DFT results

compound & space group & system & functional & remark & atomic volume [Å³ per atom] & lab value \\
\hline
CrSn2 & #181 & - & DFT-PBE & not the ground state & 21.7 & CrSn2 (Fddd): volume 19.60 Å³/atom (diffraction) \\
Co2PtNiSi4 & #6 & - & PET-OMat-S (machine-learned potential) & - & 12.8 & - \\
Sc2Zn3Sb4 & #215 & at a pressure of 1 GPa & DFT-PBEsol & - & 27.8 & - \\
CsNbWO6 & #74 & - & DFT-PBE & - & 16.0 & - \\
LiBS2 & I-42d & - & PET-OMat-S+D3(BJ) (machine-learned potential) & - & 14.2 & - \\
Cs & Fm-3m & - & PBE+D3(BJ) & - & 116.5 & Cs (Im-3m): volume 110.45 Å³/atom (5 K, diffraction) \\
TaNbMo3 & #8 & -1% [010] uniaxial strain & DFT-PBEsol & - & 16.1 & - \\
BaSrZr2O6 & R3m & - & rigid-ion Morse (force field) & doubtful & 14.6 & - \\
ordered AlP0.5As0.5 & #156 & (0001) biaxial strain, ε = -1% & DFT (LDA) & - & 20.8 & - \\
Pb3F5I & #36 & at a pressure of 4.5 GPa & SevenNet-l3i5 (machine-learned potential) & - & 18.6 & - \\
PbTiO3 & Amm2 & +0.75% biaxial strain in the (001) plane & DFT-PBE & - & 13.2 & unstrained PbTiO3 (P4mm): volume 12.66 Å³/atom (90 K, diffraction) \\
Ti2CN & #156 & +1.2% [0001] uniaxial strain & DFT-PBE & - & 10.0 & - \\
ScGaO3 & #155 & - & DFT-PBEsol & - & 10.6 & - \\
Cd5HgS3Se3 & #156 & - & DFT-PBEsol & - & 26.5 & - \\
TiCo & #187 & - & AM05 & - & 13.0 & - \\
Sr2HfMnO6 & #123 & +3% [100] uniaxial strain & DFT-PBEsol & not the ground state & 12.6 & - \\
wurtzite indium monoarsenide & - & - & r2SCAN+D3(BJ) & - & 28.1 & InAs (F-43m): volume 27.79 Å³/atom (diffraction) \\
LiMg2Pt & #225 & - & DFT (LDA) & - & 15.6 & - \\
NaSb2NbO6 & #99 & - & SevenNet-0+D3(BJ) (machine-learned potential) & - & 14.7 & - \\
GdRu2 & #227 & - & PET-OMat-S (machine-learned potential) & - & 18.1 & - \\
pyrochlore silver tantalate & - & - & DFT-PBE & - & 14.6 & AgTaO3 (R3c): volume 12.10 Å³/atom (diffraction) \\
InGa2N3 & P63mc & -0.5% biaxial strain in the (0001) plane & DFT-PBE & - & 13.1 & - \\
BaSrTiO4 & I4mm & - & DFT-PBEsol & - & 14.3 & - \\
Tl3CrF6 & #225 & - & PBE+U & - & 19.4 & - \\
2H-MoTe2 & P63/mmc & - & rev-vdW-DF2 & - & 25.6 & volume 24.96 Å³/atom (diffraction) \\
Mo2Cr2CN3 & #156 & (10-10) biaxial strain, ε = +1.5% & PET-OMat-S (machine-learned potential) & - & 9.5 & - \\
In3PAs2 & #21 & - & DFT-r2SCAN & - & 27.5 & - \\
Cd3ZnSSe3 & #8 & - & DFT-PBE & - & 27.5 & - \\
BiInGa2O6 & R3 & - & MACE-MPA-0+D3(BJ) (machine-learned potential) & - & 11.7 & - \\
BaSrScTaO6 & #129 & - & DFT-PBEsol & - & 13.4 & - \\
ordered Sn0.25Si0.75 & #160 & +0.5% [11-20] uniaxial strain & PET-OMAD-S (machine-learned potential) & - & 23.3 & - \\
GaAlAsSb & P3m1 & at 0.5 GPa & DFT-PBEsol & - & 25.5 & - \\